{"compound": "cubic KTaO₃", "system": "under biaxial strain of -0.5% in the (110) plane", "method": "MACE-MPA-0 (machine-learned potential)", "mean atomic volume [Å3/atom]": 13.0, "lab value": "unstrained KTaO3 (Pm-3m): volume = 12.69 Å³/atom (298 K, diffraction)"}
{"compound": "Rh", "space_group": "Fm-3m", "system": "+2% uniaxial strain along [110]", "method": "r²SCAN", "mean atomic volume [Å3/atom]": 13.9, "lab value": "unstrained Rh (Fm-3m): volume = 13.75 Å³/atom (diffraction)"}
{"compound": "BaZn2Si", "space_group": "R3m", "method": "HISS", "mean atomic volume [Å3/atom]": 24.4}
{"compound": "VNi₂Si", "space_group": "#11", "system": "at p = 5 GPa", "method": "r²SCAN", "mean atomic volume [Å3/atom]": 11.2}
{"compound": "PdNi3GeSi3", "space_group": "R3", "system": "-2% uniaxial strain along [11-20]", "method": "SevenNet-0 (machine-learned potential)", "mean atomic volume [Å3/atom]": 12.5}
{"compound": "Cu₃NO₃Se", "space_group": "#161", "method": "GGA-PBEsol", "mean atomic volume [Å3/atom]": 12.7}
{"compound": "CaGd₃Se₄", "space_group": "#65", "method": "HSE06", "remark": "not the ground state", "mean atomic volume [Å3/atom]": 24.8}
{"compound": "Mn2FeAs", "space_group": "F-43m", "method": "PET-OMat-S (machine-learned potential)", "mean atomic volume [Å3/atom]": 11.7}
{"compound": "ordered Mg₀.₅Cd₀.₅S", "space_group": "#123", "method": "GGA-PBEsol", "mean atomic volume [Å3/atom]": 18.7}
{"compound": "Mo₂Co₃Al", "space_group": "#65", "system": "at p = 4 GPa", "method": "GGA-PBEsol", "mean atomic volume [Å3/atom]": 12.0}
{"compound": "CoPtAs", "space_group": "P4/nmm", "method": "GGA-PBEsol", "mean atomic volume [Å3/atom]": 13.6}
{"compound": "Cr2C", "space_group": "Pnnm", "method": "PET-OMat-S (machine-learned potential)", "mean atomic volume [Å3/atom]": 9.8}